| compound | symmetry | system | functional | remark | average volume per atom [Å³ per atom] | experiment |
|---|---|---|---|---|---|---|
| sinoite (Si2N2O) | - | -2% biaxial strain in the (010) plane | PET-OMat-S (machine-learned potential) | - | 12 | unstrained Si2N2O (Cmc21): volume 11.70 Å³/atom (diffraction) |
| Hf3CN2 | No. 12 | - | DFT-r2SCAN | - | 12 | - |
| ScVAs2Br2 | Pm | +1% uniaxial strain along [010] | PBE+D3(BJ) | - | 23 | - |
| TiWO5 | Pmn21 | at 5 GPa | DFT-r2SCAN | - | 13 | - |
| Mg3ZnS4 | P4/mmm | at 6 GPa | DFT-PBE | - | 17 | - |
| Ba2InNbO6 | No. 123 | -0.5% biaxial strain in the (001) plane | SevenNet-l3i5 (machine-learned potential) | - | 15 | - |
| Mg4As2O9 | No. 165 | -3.6% biaxial strain in the (0001) plane | PET-OMAD-S (machine-learned potential) | - | 9 | - |
| Rb4NCl | C2/m | -3.6% biaxial strain in the (001) plane | PET-OMat-S (machine-learned potential) | doubtful: it relaxed to a cell whose proportions differ from the given one's by over 8% | 50 | - |